Calculated properties

Crystal & Symmetry & System & Theory & Calculated E$_{gap}$ [eV] & measured \\
\hline
orthorhombic MgGeN$_2$ & #33 & - & DFT-PBEsol & 2.60 & MgGeN2 (Pna21): band gap 4.28 eV (film, optical transmittance) \\
CdIn$_2$SiO$_6$ & #187 & - & DFT-PBE & 0.00 & - \\
Pd2GeSi & P21 & +2.4% biaxial strain in the (001) plane, other dimensions held & DFT-PBEsol & 0.00 & - \\
BiVSe$_2$Te$_2$ & #10 & - & DFT (LDA) & 0.00 & - \\